First-principles data

We ran rVV10 on TiV4Si3 (space group I4/mcm) and found that its DOS near E_F (about ±0.4 eV) is 0.833 states/eV per atom.

When PdMnSb (space group I-4m2) is calculated with LAK (remark: not the ground state), the DOS near E_F (about ±0.4 eV) is 0.387 states/eV per atom and the maximum spin magnetic moment on a single atom is 4.309 μ_B. Measurements on PdMnSb (F-43m) find an ordered moment of 3.95 μB (for Mn, XMCD sum rules).

When Ta3AlC2 MAX phase is calculated with DFT (r2SCAN), the DOS near E_F (about ±0.4 eV) is 0.172 states/eV per atom.

When GdRu4Ga8 (space group I4/mmm) (-1.5% equibiaxial strain in (001)) is calculated with DFT (PBEsol), the DOS near E_F (about ±0.4 eV) is 0.641 states/eV per atom, the spin polarization P close to the Fermi level is -0.55 %, the maximum spin magnetic moment on a single atom is 6.784 μ_B, the strain energy E_s is 5.541 meV atom⁻¹ and the avg. in-plane stress (+ = tension) is -3.983 GPa.